crystal; space group; functional; remark; volume [Å³/atom]; lab value
RuFrF₆; R3̄, no. 148; GGA-PBEsol; doubtful; 19.0; -
TiNi2Sn; Fm-3m; MACE-MPA-0 (machine-learned potential); -; 14.3; volume 14.11 Å³/atom (diffraction)